- trigonal YScInN3 (P3m1, trigonal): DFT-HSE06 calculated band gap E_g 2.26 eV
- thortveitite-type manganese pyrophosphate, (100)-plane biaxial strain: -1%: SevenNet-0 (machine-learned potential) average volume per atom 11.8 Å³ per atom; vs experiment: unstrained Mn2P2O7 (C2/m): volume = 11.45 Å³/atom (diffraction)
- hexagonal ScTlS2 (P63/mmc, hexagonal), (10-10)-plane biaxial strain: +1.2%: DFT-PBE lattice constant c 15.19 Å, density 5.442 g cm⁻³, mean nearest-neighbour distance 2.763 Å, shortest Tl nearest-neighbour distance 3.229 Å, first-shell Tl bond distance (max.) 3.244 Å, strain perpendicular to the (10-10) plane -0.753 %; vs experiment: unstrained ScTlS2 (P63/mmc): a = 3.761, c = 14.942 Å (powder)
- hexagonal Pd3Ni3GeSi2 (P-6, hexagonal): SevenNet-l3i5 (machine-learned potential) (remark: without LO-TO splitting) ω_max(Γ) 350 1/cm
- tetragonal hafnium silicon selenide (P4/nmm, tetragonal), +2% (001) biaxial strain, out-of-plane dimension fixed: DFT-PBEsol (remark: without LO-TO splitting) ω_max(Γ) 324 1/cm
- Ba2NiB6O12 (R-3): DFT-PBE (remark: doubtful) hole effective mass (harmonic mean over directions) 6.223 m0
- In8N5P3 (P3m1), -1.5% biaxial strain in the (0001) plane: DFT-PBE strain perpendicular to the (0001) plane 1.111 %
- tetragonal barium aluminum tantalate (P4/mmm, tetragonal): DFT-r2SCAN (remark: doubtful) electron effective mass 0.44 m0
- CoAg2Cu2 (R3m), +1% biaxial strain in the (0001) plane: DFT-PBEsol (remark: doubtful) E_strained − E_unstrained 2.151 meV per atom
- hexagonal Zr3Co3Ge2Si (P-62m, hexagonal): DFT (LDA) (remark: doubtful: it includes the strain energy of another functional's geometry) formation energy from the elements -0.82 eV/atom
- orthorhombic Al4B4N7Sb (Pmm2, orthorhombic): rev-vdW-DF2 average DOS within approximately ±0.4 eV of the Fermi level 0.065 states/eV per atom
- cubic NbNiSi (F-43m, cubic): WC average DOS within approximately ±0.2 eV of the Fermi level 0.891 states/eV per atom, average Fermi velocity 3.252 10⁵ m/s
- alpha-silicon nitride (P31c, trigonal), (11-20)-plane biaxial strain: +1.6%: DFT-PBE hole effective mass (harmonic mean over directions) 1.484 m0, average in-plane stress (tensile positive) 7.051 GPa
- wurtzite ZnSe (P63mc): PET-OMAD-S (machine-learned potential) average volume per atom 22.4 Å³ per atom; vs experiment: volume = 22.39 Å³/atom (diffraction)
- tetragonal SnPbSeTe (P4/mmm, tetragonal), uniaxial strain ∥ [001]: +3%, transverse dimensions constant: DFT (LDA) E_strained − E_unstrained 10.39 meV per atom, uniaxial stress (+ tensile, − compressive) 3.598 GPa
- orthorhombic MnCoFe6 (Pmm2, orthorhombic), pressurized to 8 GPa: DFT-PBEsol cell parameter a 3.834 Å, unit-cell edge length b 4.844 Å, lattice constant c 4.198 Å, density 9.561 g cm⁻³, mean nearest-neighbour distance 2.370 Å, shortest Mn nearest-neighbour distance 2.377 Å